Q: What does r2SCAN give for ZrCoGe (Pnma)?
A: The ΔEf is -0.67 eV per atom.

Task: estimate the r2SCAN result for Ag6InSn (Cmmm) (1 + 1 superlattice).
Answer: theoretical band-gap energy 0.00 eV

Q: What does PBEsol give for Hg₄SrBiAs (R3̄m) (2:2 superlattice)?
A: The mean density of states in a window of roughly ±0.4 eV centred on EF is 0.335 states/eV per atom.

Task: estimate the PET-OMAD-S (machine-learned potential) result for Cd₂Mg₄S₂Te₃Se (Cm).
Answer: atomic volume 28.7 A^3/atom

Task: estimate the SevenNet-l3i5 (machine-learned potential) result for CdNiSn2N4 (P2221) (2 + 2 superlattice).
Answer: atomic volume 14.7 A^3/atom

Task: estimate the HSE06 result for ZrHfCrSe (Pmma) (2:2 superlattice).
Answer: mean density of states in a window of roughly ±0.4 eV centred on EF 0.471 states/eV per atom, spin polarisation of the electronic states near the Fermi level 6.14 % and maximum local spin moment 3.818 μ_B

Task: estimate the MACE-MPA-0 (machine-learned potential) result for SrLi₂O₂ (I4₁/amd).
Answer: modulus of rigidity (Hill average) 36.28 GPa, Young's modulus E in the Hill approximation 90.81 GPa, elastic modulus C11 99.64 GPa, elastic modulus C12 17.95 GPa, elastic modulus C13 44.33 GPa and elastic modulus C33 168.3 GPa

Task: estimate the r2SCAN result for Nb₃Te (Pm3̄n).
Answer: cell parameter a 5.269 Å, density 9.223 g cm⁻³, average nearest-neighbour interatomic distance 2.712 Å and average nearest-neighbor distance around Te (CN = 12) 2.946 Å
In experiments on Nb3Te (Pm-3n), a = 5.261 Å.

Q: What does PET-OMat-S (machine-learned potential) give for Hf₂AuIn (I4/mmm)?
A: The B0 is 115 GPa.

Task: estimate the TPSS result for Li₂Lu₂Pd₂SiGe (R3m) (1:1 superlattice) (remark: doubtful: it includes the strain energy of another functional's geometry).
Answer: ΔEf -0.75 eV per atom

Task: estimate the r2SCAN result for Rb2K2ZnCdPbSn (Cm) (1 + 1 superlattice).
Answer: ΔEf -0.25 eV per atom

Task: estimate the r2SCAN result for TlSb2 (P6/mmm).
Answer: cell parameter a 5.526 Å, unit cell dimension c 3.290 Å, density 8.547 g cm⁻³, average nearest-neighbour interatomic distance 3.224 Å and average nearest-neighbor distance around Tl (CN = 14) 3.547 Å

Q: What does r2SCAN give for Ti₂Mo₂GeSi (P4mm)?
A: The ΔEf is -0.27 eV per atom.

Task: estimate the PBEsol result for HfZrTiN (Cm) (1 + 1 superlattice).
Answer: ΔEf -1.01 eV per atom

Task: estimate the r2SCAN+D3(BJ) result for ZrTaNbMoS₈ (Pm) (2:2 superlattice).
Answer: average nearest-neighbor distance around Ta (CN = 6) 2.465 Å and average nearest-neighbor distance around Nb (CN = 6) 2.470 Å

Q: What does PBEsol give for TiNb₂ (Cmcm)?
A: The ΔEf is 0.04 eV per atom.